Computed values

[r2SCAN+rVV10] CaGaI3 in Cmcm, no. 63: atomic volume = 37 Å^3/atom
[r2SCAN+rVV10] NaLiPtSb in F-43m, no. 216: magnetic moment per atom = 0.0 Bohr magnetons per atom
[HSE (25% exact exchange in Si, 33% in Ge) defect energies with mass action] Ge, doped with 10^20.25 cm⁻³ Ga, grown at 900 °C (remark: in holes, at the solubility limit): log₁₀(doping limit/cm⁻³) = 20.72
[RPBE] SmNiSb2(001) slab in P4/nmm, no. 129: activation barrier Ea for CO(ads) dissociation calculated with the RPBE functional = 2.26 eV, activation barrier Ea for dissociating gaseous CO on the surface, calculated with the RPBE functional = 1.59 eV, final-state energy EFS for CO dissociation (adjacent fragments, RPBE) = 0.24 eV, CO dissociation TS energy (RPBE) = 1.59 eV, adsorption energy of intact CO (RPBE) = -0.66 eV
[hybrid DFT (HSE06)] K6CuBiO2 in Cmmm, no. 65: calculated Eg^dir = 1.24 eV
[DFT (r2SCAN)] ZrRhP in Pnma, no. 62: calculated density = 8.15 g/cc, atomization energy per atom = 6.23 eV per atom, total density of states (TDOS) at EF = 0.077 per eV per atom
[VASP (PBEsol)] Al Σ5(310) with Y: excess energy per unit grain boundary area = -0.276 J m⁻², interface separation work (W_sep) = 2.23 J m⁻², ΔE_seg of the most weakly bound solute = -1.34 eV, eGB = 1.09 Å
[rev-vdW-DF2] Tm2SiI2 in R-3m, no. 166: calculated density = 6.69 g/cc, formation energy ΔEcp relative to the most competing phases = -32 meV per atom, total density of states (TDOS) at EF = 0.11 per eV per atom
[DFT (r2SCAN)] FeB-type HfSi: atomic volume = 17 Å^3/atom; vs experimental value: volume = 16.97 Å³/atom (diffraction)
[DFT (r2SCAN)] PtGaAl in R-3m, no. 166: calculated density = 9.36 g/cc, formation energy ΔEcp relative to the most competing phases = 4 meV per atom, atomization energy per atom = 4.84 eV per atom, total density of states (TDOS) at EF = 0.36 per eV per atom
[PBE with harmonic transition-state theory and trapping] H in Rh doped with 10 ppm Pt under +0.8 GPa at T = 150 °C (remark: positive pressure is hydrostatic tension): common logarithm of the apparent diffusivity in square meters per second = -12.01, log10(permeability, mol/(s·m·Pa^0.5)) = -14.83
[DFT (r2SCAN)] perovskite-type EuRh3B: magnetic moment per atom = 1.1 Bohr magnetons per atom
[DFT (r2SCAN)] TiP2(210) slab in Pnma, no. 62: workfunction = 4.5 eV
[r2SCAN+rVV10] Li2OsO5 in R32, no. 155: magnetic moment per atom = 0.0 Bohr magnetons per atom
[learned potential, on a structure that it relaxed and DFT didn't] NiGe2 in Fm-3m, (111) surface: MLIP adsorption energy E_ads of H at the MLIP-relaxed geometry = 0.25 eV, MLIP adsorption energy of CO (MLIP-relaxed structure) = -0.27 eV, hydrogen adsorption energy minus CO adsorption energy, relaxed and evaluated with a machine-learning interatomic potential = 0.51 eV
[DFT (r2SCAN)] Ni2RuZnGa2 in P-3m1, no. 164: calculated density = 9.45 g/cc, formation energy ΔEcp relative to the most competing phases = 35 meV per atom, atomization energy per atom = 4.12 eV per atom, total density of states (TDOS) at EF = 0.49 per eV per atom
[r2SCAN+rVV10] LiPtInPb in F-43m: atomic volume = 19 Å^3/atom
[DFT (r2SCAN)] LuRe2SiC in Cmcm, no. 63: atomic volume = 15 Å^3/atom
[DFT (r2SCAN)] BaErCu3Zn in P3m1, no. 156: atomic volume = 22 Å^3/atom
[DFT (r2SCAN)] La2BiO4Cl in P4/mmm, no. 123: calculated density = 6.34 g/cc, formation energy ΔEcp relative to the most competing phases = 199 meV per atom, atomization energy per atom = 5.54 eV per atom
[DFT (r2SCAN)] TaSn2 in Fddd, no. 70: calculated Eg = 0.0 eV
[our DFT code (r2SCAN)] 10^18.7 cm⁻³ Ge-doped AlSb from growth at 900 °C and anion share 0 (remark: in holes, at the solubility limit): log₁₀(doping limit/cm⁻³) = 20.43
[DFT (r2SCAN)] Ir2ZnB2 in I4/mmm: E_form = -0.3 eV per atom
[hybrid DFT (HSE06)] α-LiAlO2 in R-3m: calculated Eg^dir = 8.53 eV